DFT results

crystal; symmetry; case; functional; remark; result
InBaP; Pnma, no. 62; -; r2SCAN; -; bulk modulus 42 GPa
ReO2F3(011) surface; Cmce, no. 64; -; r2SCAN+rVV10; -; surface energy 0.12 J m-2
Sr2Cs3H7; I4/mmm, no. 139; -; r2SCAN; -; bulk modulus 17 GPa
Ir3MnTb2; P63/mmc, no. 194; -; r2SCAN; -; "ρ_calc 14.78 g/cc; signed distance to the hull of all other phases (positive above) 16 meV atom⁻¹; D(E_F) 0.65 per eV per atom"
KSr2Si4O10F; P21/c; (100) surface; r2SCAN; -; surface energy 0.76 J m-2
La3CsO5; Pnma, no. 62; -; HSEsol; -; net magnetic moment μ 0.00 Bohr magnetons per atom
K6ZnS4; P63mc; -; r2SCAN+rVV10; -; "ρ_calc 2.29 g/cc; signed distance to the hull of all other phases (positive above) -23 meV atom⁻¹; cohesive energy per atom 3.07 eV per atom"
RhBi24Sb7Se48; Cm, no. 8; -; r2SCAN+rVV10; -; net magnetic moment μ 0.00 Bohr magnetons per atom
GaSiO3; C2/c; (100) surface, against: Si; HSE06, as a correction to r2SCAN+rVV10; -; "ionisation energy calculated with HSE06 6.02 eV; HSE06 electron affinity 1.79 eV"
Nb3Ti; P4/mmm, no. 123; -; r2SCAN; -; "site magnetic moment (max.) 0.55 Bohr magnetons; magnetization 0.00 T; Fermi-level spin polarization magnitude 0.00 %; energy by which FM order is favored over the best competing order -10 meV per magnetic atom"
HfMgN2; R-3m, no. 166; -; G0W0 from r2SCAN (with r2SCAN's spin-orbit coupling added); -; "calculated direct bandgap E_g,dir (G0W0 with SOC) 3.52 eV; calculated direct QP gap minus fundamental QP gap (G_0W_0, SOC included) 1.18 eV"
mu-Fe7Nb6; R-3m, no. 166; -; r2SCAN, with faces that a learned potential relaxed and DFT didn't; -; E_f (5 nm NP, from slabs relaxed by MLIP, not DFT) 0.297 eV per atom
ZnMgTeS; P3m1, no. 156; -; HSE06; -; "calculated smallest direct band-gap energy E_g,dir 2.41 eV; calculated E_g (with SOC) 2.12 eV; ρ_calc 3.99 g/cc; signed distance to the hull of all other phases (positive above) 60 meV atom⁻¹"
Sr4PI5(100) surface; C2/m, no. 12; -; r2SCAN; -; IP 4.94 eV
GaTlTe2; I4/mcm, no. 140; neutral Ga monovacancy; r2SCAN+rVV10; unsure; ΔM_tot per vacancy 0.00 Bohr magnetons
MoSiB(150) surface; Cmcm, no. 63; -; r2SCAN; -; workfunction 4.58 eV
Fe15MnRb16F48; Fmmm, no. 69; -; HSE06; -; formation energy per atom -2.75 eV per atom
BaMgGe; P4/nmm; -; r2SCAN+rVV10; -; calculated VBM–CBM gap 0.00 eV
Al5Cu5Sr2; Amm2, no. 38; -; r2SCAN; -; "modulus of rigidity 43 GPa; Young's modulus 108 GPa"
calcite-type SrCO3; -; -; PBEsol ΔSCF, scaled to measurement; -; est. first 4f-to-5d transition energy of Ce(III) in absorption 3.87 eV
Zr5B6; Cmmm; -; r2SCAN; -; calculated VBM–CBM gap 0.00 eV
Ta9Co2S6; P-62m, no. 189; -; r2SCAN+rVV10; -; volume 17.6 Å³ per atom
Rh4Hf3Si4(110) surface; Immm, no. 71; -; r2SCAN; -; workfunction 4.02 eV
Cr3Si-type PtNb3(111) surface; -; -; r2SCAN; -; workfunction 3.86 eV
CuAg2AsO4; P1, no. 1; Mg interstitial; the study of a defect (r2SCAN, against HSE06's band edges); -; "defect formation energy at mid-gap under the most favorable growth conditions 2.69 eV; ΔE_f of the interstitial (E_F at mid-gap, μ of the pure element) -3.33 eV"
ordered Sc0.5Ga0.5N; Pna21, no. 33; face: (0 1 0); a search for surface states (r2SCAN); may differ on a face or cut of like energy; "calculated total extent of surface states into the band gap 0.67 eV; calculated extension of filled surface states into the gap from the valence band edge 0.16 eV; calculated in-gap extent of unoccupied surface states below the bulk CBM 0.51 eV"
Al2TeSe4; I4/m; neutral Te vacancy; r2SCAN+rVV10; unsure; ΔM_tot per vacancy 0.00 Bohr magnetons
ZnIn2Se4; I-4; (110) surface; r2SCAN; may be polar; surface energy 0.55 J m-2
In2Mg6Sr; P4/mmm, no. 123; -; r2SCAN; -; "ρ_calc 3.31 g/cc; signed distance to the hull of all other phases (positive above) 14 meV atom⁻¹; cohesive energy per atom 2.07 eV per atom; D(E_F) 0.38 per eV per atom"
ZnHg2Se3; Cc, no. 9; -; HSE06; -; calculated smallest direct band-gap energy E_g,dir 0.57 eV
CaLiP; Pnma, no. 62; -; optB86b-vdW; -; formation energy per atom -1.12 eV per atom
CdHg2Te3; Cc, no. 9; -; r2SCAN+rVV10; -; bulk modulus 43 GPa